DFT results

With DFT-HSE06, we obtain for an N dangling bond (backed by two Si) near the interface of Si2N2O on Si(001) (4.7 Å into the amorphous Si2N2O from interface 2) (remark: one site in one model; this method missed its lab check) an isotropic N-14 hyperfine coupling of the atom with the most spin (charge state 0) of 22.2 MHz. With r²SCAN ΔSCF on r²SCAN+rVV10 geometries, we obtain for an N atom (in a molecule with no bond to the surface; bonded to 2 C and Si; accepting an H bond from O) of intact adsorbed SiMe3(NMe2) on a-InGaZnO₄ functionalized with OH at 6.9 groups/nm² (adsorption density 0.86 nm⁻²) (remark: not checked against measurements; one small patch, and a learned potential made the glass; the surface is metastable, as it has a lower form) a core-level N 1s binding-energy shift (relative to N bonded to 2 C and Si in gaseous SiMe3(NMe2)) of -0.10 eV, an initial-state part of the N 1s shift (relative to N bonded to 2 C and Si in gaseous SiMe3(NMe2)) of 0.96 eV and a final-state (screening) part of the N 1s shift (relative to N bonded to 2 C and Si in gaseous SiMe3(NMe2)) of -1.06 eV. Calculations on the reaction SiH4 → SiH3* + H* (dissociative adsorption) on bare Mo(110) (1.12 nm² cell) with RPBE//r²SCAN+rVV10 (remark: r2SCAN+rVV10 missed its lab check on barriers) yield an activation barrier (from the adsorbed state) of 0.01 eV, a transition-state energy (relative to the separated reactants) of -1.81 eV and a reverse barrier of 0.33 eV. Calculations on the adsorbed product of the step O-Si(nPr)Cl2* + H2O → O-Si(nPr)Cl(OH)* + HCl (earlier: Si(nPr)Cl3 binds at O-H and loses Cl as HCl) on amorphous SiO2 with 4.1 OH per nm² (coverage 0.69 per nm²) with r²SCAN on r²SCAN+rVV10 geometries (remark: one small patch, and a learned potential made the glass; the surface is metastable, as it has a lower form; the product may have lower forms) yield a shift of the vacuum level by the adsorbate (relative to the adsorbate-free surface) of 0.00 eV. Calculations on the reaction Ru(tmm)(CO)3 → Ru(tmm)(CO)3* (between the inhibitors; Ru(tmm)(CO)3 = tricarbonyl(trimethylenemethane)ruthenium) at a full inhibitor layer of isopropanol (bound by iPrOH → C3H7O* + ½ H2; 3.8 per nm²) on bare Ru(0001) (1.57 nm² cell) with optB88-vdW//r²SCAN+rVV10 (remark: not checked against measurements; other bonds change too) yield a reaction energy (from the separated reactants to the adsorbed products) of -1.33 eV. With rev-vdW-DF2//r²SCAN+rVV10, we obtain for the etch step *HfF5 + HCl(g) → *HfF5-Cl + H (on 1 O) (HCl splitting its H-Cl bond) on amorphous HfO2 with 6.7 F per nm² (at a site where one Hf atom starts bonded to F at 1.89, F at 2.06, F at 2.09, F at 2.15, F at 2.16, O at 1.96 Å, 1.19 nm² cell) (remark: not checked against measurements; one patch of a glass that a learned potential made; one site of one small amorphous model; the surface is metastable, as it has a lower form) an activation barrier (from the adsorbed state) of 0.32 eV, a transition-state energy (relative to the separated reactants) of 0.01 eV, a reverse barrier of 0.20 eV and an overall barrier (largest rise from any state to a later one) of 0.32 eV. With DFT-r2SCAN, we obtain for Cl migration by the interstitial mechanism in NiSi [Pnma] (at rest Cl takes a site of Si and pushes that atom out, at the highest saddle for diffusion within the (001) plane, Cl next to 6 Ni and 2 Si, host Si displaced off the lattice sites) a Bader charge of Cl of -0.57 e and a Bader volume of Cl of 14.9 Å³. With RPBE ΔSCF on r²SCAN+rVV10 geometries, we obtain for a surface Ir atom (bonded to 9 Ir, and to O of the adsorbate; 0.1 Å above the adsorbate-free surface's top heavy atom; one of 3 alike) beside intact adsorbed O3 on bare Ir(111) (coverage 0.98 per nm²) (remark: at best metastable, as a reacted form is lower) a core-level Ir 4f7/2 binding energy (from the Fermi level, calibrated to one measured line) of 60.82 eV and a core-level Ir 4f7/2 binding-energy shift (relative to the substrate's own line) of 0.01 eV. Calculations on the gas-phase dissociation WF5(OtBu)⁻ → WF4(OtBu)⁻ + F with ωB97M-V//ωB97X-D3(BJ) (remark: not checked against measurements) yield a dissociation energy at 0 K of 5.63 eV. With DFT-r2SCAN, we obtain for polar orthorhombic (Pca21) ZrO2 (stress-free, uniform polarization reversal with oxygen crossing the cation planes, through Pbcm) (remark: the same calculation in r2SCAN+rVV10 missed its lab check; real films switch at far lower fields) an intrinsic coercive field from the path's steepest slope (forward) of 14.5 MV/cm and an intrinsic coercive field from the path's steepest slope (backward) of 14.5 MV/cm. Calculations on the Oᵢ–Hᵢ center in α-Al₂O₃ [R-3c] (charge state -1) with DFT-r2SCAN (remark: such values missed their lab check, which had only other elements) yield an initial-state Al 2p binding-energy shift from the perfect crystal (one atom 3.4 Å from the defect's centre) of -0.30 eV and an initial-state Al 2p binding-energy shift from the perfect crystal (one atom 5.2 Å from the defect's centre) of -0.74 eV. With DFT-r2SCAN, we obtain for an O atom (bonded to 2 Ga and 2 Zn at 1.89 to 2.19 Å) in amorphous phase of In-Ga-Zn-O with 1:3:2 cation stoichiometry (melt-quench model no. 2, without defects) (remark: such values missed their lab check; a learned potential made the glass; the sign means little, as η is near 1) a quadrupole coupling C_Q of ¹⁷O of 2.95 MHz and a field-gradient asymmetry η of 0.95. Calculations on a surface Si atom (bonded to 2 Si, and to N of the adsorbate; 3.4 Å below the adsorbate-free surface's top heavy atom) beside reacted NF3 (split into N (on Si) and 3 × F (on Si)) on Si(100)-(2×1):Cl with Cl–Si–Si–Cl dimers (adsorption density 0.85 nm⁻²) with HSE06 ΔSCF on r²SCAN+rVV10 geometries (remark: other products may be lower) yield a core-level Si 2p3/2 binding energy (from the vacuum level of the adsorbate-free surface, calibrated to one measured line) of 105.67 eV and a core-level Si 2p3/2 binding-energy shift (relative to the substrate's own line) of 0.60 eV. With ωB97M-V//ωB97X-D3(BJ), we obtain for gaseous InMe(NH2) (name: amido(methyl)indium) (remark: a structure keeps a stray imaginary mode) a In 5s share of the extra electron's orbital in the relaxed anion of 35 %, a In 5p share of the extra electron's orbital in the relaxed anion of 30 %, a C 2p share of the extra electron's orbital in the relaxed anion of 18 %, a H 1s share of the extra electron's orbital in the relaxed anion of 4 %, a share of the extra electron's orbital in the relaxed anion that lies outside the free atoms' occupied shells of 6 % and a root-mean-square radius of the extra electron's orbital in the relaxed anion of 2.2 Å. Calculations on the reactant complex of the gas-phase reaction CoCp(CO) + HOSiH2OSiH2OH → CoH(OSiH2OSiH2OH)Cp(CO) (triplet; second reactant: a molecular model of a pair of neighbouring silanols; surface modeled: silica) with ωB97M-V//ωB97X-D3(BJ) (remark: not checked against measurements) yield an enthalpy at 298 K relative to the separated reactants of -50.9 kJ/mol. Calculations on the Ag + Ag system (two neutral atoms in free space) (lowest-energy state found, with respect to the isolated atoms) with scalar-relativistic LDA (remark: not checked against measurements) yield an interaction energy (0.8 Å apart) of 596.5 eV, an interaction energy (0.9 Å apart) of 369.5 eV, an interaction energy (1 Å apart) of 238.0 eV, an interaction energy (1.1 Å apart) of 154.4 eV, an interaction energy (1.2 Å apart) of 100.5 eV and an interaction energy (1.3 Å apart) of 64.96 eV. With rev-vdW-DF2, we obtain for AlF2I adsorbed on Al-terminated Al3Ti(110) (remark: this method missed its lab check) an adsorption energy (negative if bound) of -2.28 eV and a formation energy (against Al(s), HF(g), HI(g) and H2(g)) of -5.66 eV. With CCSD(T)//ωB97X-D3(BJ), we obtain for SiH₂–SiH₂ bond cleavage in gas-phase Si₂H₄ (parent molecule: disilene) (remark: not checked against measurements) a bond dissociation energy at 0 K of 2.56 eV. Calculations on Mg₂Ga₅ [I4/mmm] (crystal structure from r2SCAN) with PBEsol + Boltzmann transport with a constant mean free path (remark: not checked against measurements) yield a transverse orbital magnetoresistance Δρ/ρ (averaged over three axes, with field times mean free path at 100 T nm) of 3.8 %, a transverse orbital magnetoresistance Δρ/ρ (averaged over three axes, with field times mean free path at 1000 T nm) of 73 %, a longitudinal orbital magnetoresistance Δρ/ρ (averaged over three axes, with field times mean free path at 100 T nm) of 1.6 % and a longitudinal orbital magnetoresistance Δρ/ρ (averaged over three axes, with field times mean free path at 1000 T nm) of 24 %. Calculations on the reaction Si2H6* → SiH3SiH2* + H* on Si-terminated tetragonal WSi2(112) with RPBE//rev-vdW-DF2 yield an energy of the transition state relative to the gas-phase reactant of 0.61 eV. With DFT-r2SCAN, we obtain for substitutional Cl on Si sites at the WSi₂(110)/TiN(111) interface (tetragonal WSi₂, N-terminated TiN) (1 solute per 0.71 nm², 4:9 surface unit cell match, twist angle 0.2°, TiN strain 1.2% and 0.4%) (remark: this method missed its lab check; an idealized interface, with no sites tried inside the TiN) a Rice-Wang change in the work of separation per solute atom (negative if embrittling) (solute on the WSi2 fracture surface) of -3.81 eV and a change in the work of separation per area (solute on the WSi2 fracture surface) of -0.86 J/m². Calculations on a C atom (in C2H5S; bonded to 3 H and C) of the adsorbed product of the step OH* + EtSH → SEt* + H2O on β-phase Ga₂O₃ (010) facet with a hydroxyl layer of 5.8 terminally bound and 5.8 bridge-bonded OH per nm² (adsorption density 0.73 nm⁻²) with HSE06 ΔSCF on r²SCAN+rVV10 geometries (remark: not checked against measurements; the product may have lower forms) yield a core-level C 1s binding-energy shift (relative to C bonded to 3 H and C in gaseous EtSH) of -1.04 eV. Calculations on a hydroxyl's O at an O vacancy holding two H (charge +2) in amorphous phase of In-Ga-Zn-O with 4:1:1 cation stoichiometry with HSE06 on r²SCAN geometries (remark: such values missed their lab check; a learned potential made the glass; some sites include a lasting rearrangement of the glass) yield a size of the quadrupole coupling C_Q of ¹⁷O (mean over 4 sites) of 5.17 MHz, a size of the quadrupole coupling C_Q of ¹⁷O (lowest of 4 sites) of 3.21 MHz, a size of the quadrupole coupling C_Q of ¹⁷O (highest of 4 sites) of 6.11 MHz and a scatter (1σ) of the size of the quadrupole coupling C_Q of ¹⁷O (over 4 sites) of 1.32 MHz. With r²SCAN+rVV10, we obtain for the reaction Si-C + H2O → Si-OH + H-C of one molecule with one Si-C bond in non-crystalline SiCN hydrogenated to 39 at.% H (cell formula Si₃₆N₂₂C₂₈H₅₄) (before the molecule arrives at one representative 1.89 Å Si–C bond, attacked Si coordinated by 3 N and 1 C, leaving C by 2 H and 2 Si at 107°, 110° and 115° to that bond) (remark: the glass is a bond-switching model) a Bader charge of the attacked Si of 3.00 e and a Bader charge of the leaving C of -1.45 e. Calculations on the gas-phase dissociation nPr⁻ → C3H6 + H⁻ (parent molecule: propyl radical) with ωB97M-V//ωB97X-D3(BJ) (remark: not checked against measurements; the ion is at best metastable) yield a dissociation energy at 0 K of 0.55 eV. With RPBE on rescaled rev-vdW-DF2 geometries, we obtain for Ti in place of one Si atom 2.7 Å below the Si-terminated hexagonal MoSi2(10-11) surface (remark: the same calculation in rev-vdW-DF2 missed its lab check on pure metals) a substitution energy (Ti taken from solid Ti, Si returned to solid Si) of 0.26 eV and a segregation energy (from the like site 4.5 Å deep, negative if this site is favored) of -0.31 eV. With DFT-r2SCAN, we obtain for the P21/c monoclinic phase of ZrO₂ with Mg dopants at 6.25% of cation sites and charge-neutralizing O vacancies at 3.12% of sites (in-plane lattice fixed to the polar phase's (001) plane at 0% biaxial strain, most stable orientation of this phase, one Zr₃₀Mg₂O₆₂ special quasirandom structure) (remark: not checked against measurements) a shortest edge of the pseudocubic cell of 5.077 Å, a middle edge of the pseudocubic cell of 5.257 Å and a longest edge of the pseudocubic cell of 5.317 Å. Calculations on Cd on Al's site in wurtzite AlN [P63mc] (charge -1, no free-carrier scattering, 1e20 defects/cm³) with HSE06 (partly with r²SCAN force constants) + T-matrix and Boltzmann transport (remark: the same calculation in r2SCAN missed its lab check on dopants that give free carriers; the defect's scattering is probably a little low; from a small supercell, whose images affect the defect strongly) yield a mean phonon-defect scattering rate from the force-constant change alone (2 THz) of 0.19 ns⁻¹, a mean phonon-defect scattering rate from the force-constant change alone (3 THz) of 1.1 ns⁻¹, a mean phonon-defect scattering rate from the force-constant change alone (4 THz) of 5.2 ns⁻¹, a mean phonon-defect scattering rate from the force-constant change alone (6 THz) of 140 ns⁻¹, a mean phonon-defect scattering rate from the force-constant change alone (8 THz) of 84 ns⁻¹ and a mean phonon-defect scattering rate from the force-constant change alone (12 THz) of 60 ns⁻¹. With DFT-r2SCAN, we obtain for an In atom (bonded to 6 O; 2.61 Å from the defect) at interstitial H (charge +1; as a hydroxyl; nearest metals Zn at 2.6 Å, In at 2.6 Å, In at 2.8 Å, Zn at 2.8 Å and Ga at 3.0 Å) in amorphous phase of In-Ga-Zn-O with 1:1:2 cation stoichiometry (remark: not checked against measurements; a learned potential made the glass; without the cell's charged background, about 0.2 eV higher per unit of positive charge; with the core hole its sign may differ) an initial-state In 1s binding-energy shift (relative to its element's mean in the defect-free film) of 0.29 eV and an initial-state In 1s binding-energy shift (relative to the same atom without the defect) of -0.03 eV. With transition-state theory with Eckart tunneling on r²SCAN-D4//ωB97X-D3(BJ), we obtain for the gas-phase silylation Ni(CH2CHCH2)Cp + SiH4 → Ni(SiH3)Cp + CH3CHCH2 (remark: not checked against measurements; part of the path wasn't followed, so the barrier may be higher; needs a change of spin, so may be far slower) a log10 of the rate constant in cm³ molecule⁻¹ s⁻¹ (100 °C, singlet path, high-pressure limit) of -21.9, a log10 of the rate constant in cm³ molecule⁻¹ s⁻¹ (200 °C, singlet path, high-pressure limit) of -19.9, a log10 of the rate constant in cm³ molecule⁻¹ s⁻¹ (300 °C, singlet path, high-pressure limit) of -18.6 and a log10 of the rate constant in cm³ molecule⁻¹ s⁻¹ (400 °C, singlet path, high-pressure limit) of -17.7. Calculations on ScOsGe [P-62m] with DFT-r2SCAN yield a lattice constant a of 6.967 Å and a lattice constant c of 3.439 Å. As measured, it has a = 6.928 Å. Calculations on gaseous MoF3Cl3⁻ (doublet, anion of: trichlorotrifluoromolybdenum) with ωB97X-D3(BJ) yield a largest Cl-Mo-F angle of 180 degrees, a smallest F-Mo-F angle of 90 degrees and a largest F-Mo-F angle of 180 degrees.